## Lu₅Te₇ [C2/m]
r²SCAN results
formation energy: -1.46 eV/atom

## Mg₂Hg₃Se₅ [I-4m2]
r2SCAN+rVV10 results
formation energy: -0.71 eV/atom

## Cs₃TeF [Pm-3m]
r2SCAN+rVV10 results
formation energy: -1.97 eV/atom

## AcGaO3 [Pm-3m]
r²SCAN results
formation energy: -2.96 eV/atom

## double perovskite Ba2YBiO6 [Fm-3m]
r²SCAN results
formation energy: -2.67 eV/atom

## Mg₄ThTi₅O₁₆ [Cm]
r2SCANh results
formation energy: -3.21 eV/atom

## MnSn₂O₆ [Pbcn]
HSE06 results
formation energy: -1.62 eV/atom

## 1T-titanium diselenide
optB88-vdW results
formation energy: -1.17 eV/atom

## Bi₃AuSe₂ [P-3m1]
r²SCAN results
formation energy: -0.20 eV/atom

## antiperovskite Sr₃PbO [Pm-3m]
r2SCAN+rVV10 results
formation energy: -1.70 eV/atom

## CdZn3O4 [Pmn21]
HSE06 results
formation energy: -1.40 eV/atom

## Cs₄Sc₃InP₈S₂₈ [C2]
HSEsol results
formation energy: -0.90 eV/atom

## V₂Cr₂C₃ [Cmcm]
r²SCAN results
formation energy: -0.26 eV/atom

## HgBiSb [C2/m]
r2SCAN+rVV10 results
formation energy: 0.05 eV/atom

## Ru2Ir [I4/mmm]
r²SCAN results
formation energy: 0.01 eV/atom

## KTaB₂O₆ [Pmn2₁]
HSE06+D3 results
formation energy: -2.67 eV/atom

## BaSr(O₂)₂ [C2/m]
r²SCAN results
formation energy: -2.03 eV/atom

## Hf₂Te₃ [R-3]
r²SCAN results
formation energy: -0.90 eV/atom

## Li₈Nb₂O₉ [P-1]
r²SCAN results
formation energy: -2.54 eV/atom

## Cu8Os(BC2N2)(BC4N4)7(CN)N [P1]
r²SCAN results
formation energy: 0.26 eV/atom

## KWSbO6 [Ima2]
r2SCAN+rVV10 results
formation energy: -2.10 eV/atom

## orthorhombic SiSe2 [Ibam]
r2SCAN+D4 results
formation energy: -0.50 eV/atom
measured: formation enthalpy = -180 kJ/mol (298 K, thermochemical tables)

## Sr₂P₂Se₆ [P2₁/c]
r2SCAN+rVV10 results
formation energy: -1.14 eV/atom

## CaCdO₂ [P4/mmm]
r²SCAN results
formation energy: -2.26 eV/atom